First-principles data

HSE06@PBE predicts that a 2D slab of SnGe2Sb6Se6Te6 has a calculated E_gap of 0.96 eV.

HSE06@PBE gives monoclinic Hg4TeSO8 (space group P2) a calculated E_gap of 2.11 eV.

DFT (PBE) gives the (11-20) surface of 1H-CaAlSi (space group P-6m2) (6.3 Å film) a calculated E_gap of 0.00 eV. In experiments on bulk CaAlSi (P-6m2), the band gap is 0 eV (a metal, no gap).

DFT (PBEsol) predicts that orthorhombic TiZrSi2 (space group Pmc2_1) has a calculated E_gap of 0.00 eV.

r2SCAN meta-GGA gives trigonal GeC5 (space group P3m1) a calculated E_gap of 1.27 eV.

HSE06@PBE gives the tetragonal HgCs2O2(110) surface (space group I4/mmm) (d_slab = 12.8 Å) a calculated E_gap of 3.54 eV.

GLLB-SC gives the (110) surface of zinc-blende MgSe (space group F-43m) (4.2 Å film) a calculated E_gap of 6.17 eV. In the lab, bulk MgSe (zinc blende, F-43m) shows a band gap of 4.05 eV (300 K).

DFT-LDA gives orthorhombic Y2O3 (space group Pbcn) a calculated E_gap of 4.22 eV. Experiment gives Y2O3 (Ia-3) a band gap of 5.6 eV (approximate).

HSEsol predicts that BaZnOS (space group Cmcm) has a calculated E_gap of 3.27 eV. Experiment gives it an optical gap of 3.9 eV (give or take 0.3, at an unstated temperature, by diffuse-reflectance spectroscopy).

HSE06@PBE gives tetragonal B4AsPSb2 (space group P-42m) a calculated E_gap of 1.33 eV.

DFT-LDA predicts that monoclinic Zn5CdTeS2Se3 (space group Cm) has a calculated E_gap of 0.63 eV.

PW91 gives the B19 PtTi(001) surface (space group Pmma) (d_slab = 9.6 Å) a calculated E_gap of 0.00 eV.

DFT (PBE) predicts that diamond cubic Si (space group Fd-3m) has a calculated E_gap of 0.59 eV. In experiments on it, the band gap is 1.12 eV (diamond cubic, 300 K, absorptance spectroscopy with Tauc analysis).

HSE06@PBE gives rhombohedral AlGaN2 (space group R3m) a calculated E_gap of 3.80 eV.

r2SCAN meta-GGA gives TiTaNbAl9 (space group Cm) a calculated E_gap of 0.00 eV.

DFT (PBE) predicts that the monoclinic Hg2CdMg2S2Te3(010) surface (space group Cm) (d_slab = 6.5 Å) has a calculated E_gap of 1.74 eV.

rev-vdW-DF2 gives rhombohedral GeSe a calculated E_gap of 0.45 eV. Measurements on GeSe (Pnma) find a band gap of 1.13 eV (single crystal, room-temperature absorption).

PBE+rVV10L predicts that tetragonal Al2YLaO6 (space group I-42m) has a calculated E_gap of 3.66 eV.

PBE0@PBE gives a 2D slab of orthorhombic GeS (3 ML) a calculated E_gap of 2.64 eV. Experiment gives GeS (Pnma) a band gap of 1.6 eV (nanostructure, 60 layers, absorption edge).

PBE+D3(BJ) gives Pt3Se5S (space group R3) a calculated E_gap of 0.00 eV.

DFT (PBEsol) predicts that rhombohedral AlTa (space group R-3m) has a calculated E_gap of 0.00 eV. In experiments on AlTa (phase not stated), the band gap is 0 eV (metallic, no gap).

HSE06@PBE predicts that rhombohedral Al2CS (space group R3m) has a calculated E_gap of 1.78 eV.

PW91 gives monoclinic Si3Sn2Ge (space group Cm) (remark: doubtful: the gap is so narrow that the bands may be crossed or inverted) a calculated E_gap of 0.09 eV.

HSE06@PBE gives the rhombohedral SnPbSTe(11-20) surface (space group R3m) (d_slab = 4.4 Å) a calculated E_gap of 1.76 eV.

WC predicts that tetragonal TiHf2C2O (space group I4/mmm) has a calculated E_gap of 0.00 eV.

HSE06 hybrid DFT gives hexagonal InGaO3 (space group P63/mmc) a calculated E_gap of 3.24 eV. In the lab, InGaO3 (β-Ga2O3 type, C2/m) shows a band gap of 3.3 eV (approximate).

r2SCAN meta-GGA gives the (001) surface of FeB-type TiSi (space group Pnma) (7.4 Å film) a calculated E_gap of 0.00 eV. When bulk TiSi (Pnma) is measured, the band gap is 0 eV (metallic, no gap).

HSE06@PBE gives trigonal Al2PSb (space group P3m1) a calculated E_gap of 0.89 eV.

HSE06@PBE predicts that the (010) surface of In2GaAl2P5 (space group Cm) (4.0 Å film) has a calculated E_gap of 2.73 eV.

DFT (PBEsol) gives the (001) surface of rock-salt HfC (space group Fm-3m) (13.8 Å film) a calculated E_gap of 0.00 eV.

DFT-LDA gives SrBiO2Cl (space group Cmcm) a calculated E_gap of 3.23 eV. Experimentally, it has a band gap of 3.5 eV (powder).

DFT (PBE) predicts that the (010) surface of Nb5VN3 (space group Cm) (4.6 Å film) has a calculated E_gap of 0.00 eV.